Simulation summary

## trigonal ScGe2SbTe5 [P3m1], Hf replacing Sc, 1 in 4
PBE results
remark: doubtful: it includes the strain energy of another functional's geometry
energy of substitution: 1.3 eV

## tetragonal PbZrBa2O6 [P4/mmm]
LDA results
volume per atom: 15 Å^3/atom

## tetragonal ordered Si1.5Ge0.5C [I-4m2]
PBE results
remark: doubtful: it includes the strain energy of another functional's geometry
enthalpy of formation: 0.2 eV/atom

## bct Sn [I4/mmm], (101) surface, 11.0 Å film
PBE results
remark: doubtful
DOS within ~0.2 eV of E_F: 0.620 states/eV per atom

## VTaNbC3 [Imm2], (010) surface, 8.8 Å film
PET-MAD-S 1.6 (machine-learned potential) results
surface energy: 1.5 J m⁻²

## rhombohedral manganese(II) oxide [R-3m], under +4.5% of biaxial strain in the (0001) plane
HSE03 results
theoretical largest E_g near the Fermi energy: 2.426 eV
theoretical occupied-unoccupied gap: 2.426 eV
maximum spin magnetic moment on a single atom: 4.291 μB
experiment: unstrained MnO (Fm-3m): band gap 4.1 eV (powder, O K-edge x-ray emission and absorption); unstrained MnO (R-3m): ordered moment 4.61 μB (for Mn, 2 K, neutron powder diffraction)

## trigonal Sn6GaAlZr10 [P-31m]
rVV10 results
remark: doubtful: it includes the strain energy of another functional's geometry
enthalpy of formation: -0.6 eV/atom

## orthorhombic antimony selenide [Pnma], nanosheet, 1 layer
PBE+D3 results
theoretical direct band gap: 0.851 eV
experiment: bulk Sb2Se3 (Pnma): smallest direct gap 1.22 eV

## fluorite-type cobalt disilicide, (111) surface, 12.3 Å film
vdW-DF-cx results
DOS within ~0.2 eV of E_F: 0.518 states/eV per atom

## TiWN2 [P-6m2], (11-20) surface, 8.5 Å film
PBEsol results
work function φ: 4.3 eV

## gallium selenide, As replacing Se in a sheet, 1 in 18
PBE results
VBM depth below vacuum: 5.5 eV

## orthorhombic InScYN3 [Imm2], (010) surface, 9.5 Å film
HSEsol results
electron affinity χ: 2.2 eV

## monoclinic Sn3Si2GeO12 [P2]
optB88-vdW results
remark: doubtful: it includes the strain energy of another functional's geometry
energy of mixing ΔE_mix (reference states: SnSiO4 and SnGeO4, both in space group P2): 4.672 meV per atom

## W12PS11Se12, nanosheet
PBE results
remark: doubtful
VBM depth below vacuum: 5.0 eV

## monoclinic SnTiS4 [P2/m], nanosheet, 1 layer
r²SCAN+rVV10 results
theoretical VBM–CBM gap: 0.4 eV

## trigonal BaCd2SbBi [P3m1], (11-20) surface, 9.9 Å film
PBE results
VBM depth below vacuum: 3.7 eV

## α-quartz silica, Ge replacing Si, 1 in 9
HSE06@PBE results
theoretical largest E_g near the Fermi energy: 7.036 eV
theoretical occupied-unoccupied gap: 7.036 eV
experiment: undoped SiO2 (quartz, P3121): band gap 9.0 eV (approximate)

## trigonal Au3LiRb2 [P-3m1]
PET-MAD-S 1.6 (machine-learned potential) results
θ_D from the mean sound velocity: 126.3 K

## triclinic Ge2Sb4SeTe7 [P1], neutral Te vacancy (site 5 of 7), 28-atom cell, from the pure elements
LDA results
remark: doubtful: it includes the strain energy of another functional's geometry
formation energy: 1.6 eV

## marcasite-type RuTe2 [Pnnm]
HSEsol results
theoretical direct band gap: 1.726 eV

## Ta3Ge2Si4 [C222]
PBE results
remark: doubtful
DOS within ~0.2 eV of E_F: 0.351 states/eV per atom

## Zr, (11-20) film, about 8 Å thick, with Hf for the outermost Zr
PBEsol results
mean nearest-neighbor separation: 2.996 Å
geometric thickness (center to center of the outermost atoms): 6.027 Å
d_NN between a substituted site and the rest of the film: 2.991 Å

## Ga6Se3Te2S, sheet
SCAN results
theoretical largest E_g near the Fermi energy: 2.344 eV
theoretical occupied-unoccupied gap: 2.344 eV

## orthorhombic ordered Mg0.75Zn0.25F2 [Pmmm]
RPBE+D3 results
theoretical largest E_g near the Fermi energy: 5.522 eV
theoretical occupied-unoccupied gap: 5.522 eV

## monoclinic Li4SbVO6 [C2]
PBE results
volume per atom: 10 Å^3/atom

## PtMn [P4/mmm], (110) surface, 10.1 Å film
r2SCAN results
remark: not the ground state
DOS within ~0.2 eV of E_F: 0.511 states/eV per atom
spin polarization near the Fermi level: -36.71 %
maximum spin magnetic moment on a single atom: 4.275 μB

## orthorhombic Ru5CoLu2B4 [Cmmm]
MACE-MPA-0 (machine-learned potential) results
Hill shear modulus: 90.11 GPa
aggregate Young's modulus Y (VRH): 236.0 GPa
maximum phonon frequency at Γ (simulation cell): 639.1 1/cm
energy of mixing ΔE_mix (reference states: LuCo3B2 and LuRu3B2, both in space group P6/mmm): 6.325 meV per atom
ν_VRH: 0.310
longitudinal wave velocity of the polycrystalline aggregate: 5.611 km/s

## Sc2MnS3 [Immm]
PBEsol results
remark: not the ground state
theoretical VBM–CBM gap: 0.0 eV

## face-centered cubic gold
PBE results
volume per atom: 18 Å^3/atom
experiment: volume 16.88 Å³/atom (293 K, diffraction)

## diamond cubic silicon, (001) surface, 5.4 Å film, hydrogen-capped
LDA results
electron affinity χ: 3.6 eV

## trigonal AlSc2Ga3N6 [P31m]
PBEsol results
Hill shear modulus: 71.66 GPa
aggregate Young's modulus Y (VRH): 188.7 GPa
elastic stiffness constant C11: 285.1 GPa
elastic stiffness constant C12: 134.1 GPa
elastic stiffness constant C13: 119.6 GPa

## orthorhombic ordered Sn0.5Si0.5O2 [Cmmm], (010) surface, 15.9 Å film
PBE0@PBE results
theoretical direct band gap: 4.353 eV